## HgSnAs2 (space group I-42d)
TASK results
calculated energy band gap: 0.0 eV

## HfNi5 (space group Cmmm)
MACE-MPA-0 (machine-learned potential) results
V/N: 12 Å³ per atom

## In2CuGa3O6 (space group C2/m)
HSE06 hybrid DFT results
calculated energy band gap: 0.0 eV

## KSr2SbO (space group P4/mmm)
r2SCAN meta-GGA results
enthalpy of formation: -1.7 eV atom⁻¹

## CaIr2O6 (space group P-31m)
r2SCAN meta-GGA results
calculated density: 7.381 g/cm3
⟨d_NN⟩: 2.019 Å
length of lattice vector a: 5.256 Å
c-axis length: 4.893 Å
mean distance between the calcium site and the 6 closest atoms: 2.374 Å

## Ge2S3Se (space group Pm)
rev-vdW-DF2 results
enthalpy of formation: -0.3 eV atom⁻¹

## La3YS6 (space group P3m1)
HSE06 hybrid DFT results
remark: without LO-TO splitting
highest-frequency Γ mode without LO–TO splitting: 296 cm⁻¹

## CdZnGe2Bi4 (space group I-4)
optB88-vdW results
remark: without LO-TO splitting
highest-frequency Γ mode without LO–TO splitting: 172 cm⁻¹

## ordered Mg0.5Zn0.5S0.75Se0.25 (space group P3m1)
DFT (PBEsol) results
frequency of the lowest Γ-point optical mode (negative values denote imaginary frequencies): 39.83 cm⁻¹
⟨ε_∞⟩: 5.321
n_avg (long-wavelength limit, mean over directions): 2.307
signed birefringence (n_ε − n_ω): -0.043

## ordered In0.5Ga0.25Al0.25As (space group I-42m), constrained to the In2GaAlSb4 lattice
B1WC results
remark: doubtful: the k-mesh, or the interpolation on it, may be too coarse
calculated lowest direct bandgap: 0.293 eV

## CaLaCu (space group Cmcm)
MACE-MPA-0 (machine-learned potential) results
enthalpy of formation: -0.1 eV atom⁻¹

## BaCa4Cd (space group P4/mmm)
MS-B86bl results
enthalpy of formation: -0.1 eV atom⁻¹

## ordered Ba0.25Sr0.5Ca0.25Te (space group Cmmm)
SevenNet-0 (machine-learned potential) results
polycrystalline transverse sound velocity: 1.734 km s⁻¹
elastic-constant Debye temperature T_D: 170.7 K

## tetragonal MoB
OFR2 results
V/N: 10 Å³ per atom
measured: volume 10.23 Å³/atom (diffraction)

## Zr2PdNiZn2In2 (space group P-4m2)
DFT (PBEsol) results
frequency of the lowest Γ-point optical mode (negative values denote imaginary frequencies): 47.81 cm⁻¹

## NbMnTe4 (space group P2/m), constrained to the IrMnTe4 lattice
r²SCAN+rVV10 results
⟨d_NN⟩: 2.729 Å
mean distance between the niobium site and the 6 closest atoms: 2.780 Å

## CoIr3Sb4Te4 (space group R3), (0001)-plane biaxial strain: +2.4%
DFT (PBEsol) results
remark: without LO-TO splitting
highest-frequency Γ mode without LO–TO splitting: 222 cm⁻¹

## Al3P2As (space group P3m1)
PET-OMat-S (machine-learned potential) results
C44: 38.89 GPa
Poisson's ratio from the Hill-averaged bulk and shear moduli: 0.258
calculated Vickers hardness (empirical relation): 6.664 GPa
v_L (polycrystal): 6.988 km s⁻¹
polycrystalline transverse sound velocity: 3.988 km s⁻¹
elastic-constant Debye temperature T_D: 472.9 K

## FeCo2Sb (space group I4/mmm)
SevenNet-l3i5 (machine-learned potential) results
enthalpy of formation: -0.1 eV atom⁻¹

## ordered PtS1.5Te0.5 (space group P3m1), (0001)-plane biaxial strain: +3%
optB88-vdW results
V/N: 21 Å³ per atom

## ordered Cd0.5Zn0.5S (space group R3m), +4.5% shear, axes [0001] and [11-20]
r2SCAN meta-GGA results
calculated lowest direct bandgap: 1.761 eV

## Nb6VZn (space group I4/mmm)
PET-OMat-S (machine-learned potential) results
C44: 8.44 GPa
Poisson's ratio from the Hill-averaged bulk and shear moduli: 0.448
v_L (polycrystal): 4.700 km s⁻¹
polycrystalline transverse sound velocity: 1.442 km s⁻¹
elastic-constant Debye temperature T_D: 188.9 K

## CaYPd4Ga2 (space group P-6m2)
DFT (PBEsol) results
bulk modulus K: 89 GPa

## ordered PbZr0.5Ti0.5O3 (space group Cm), (010)-plane biaxial strain: -4.5%
DFT-LDA results
energy relative to the unstrained structure: 44.48 meV atom⁻¹
mean in-plane stress (negative in compression): -12.59 GPa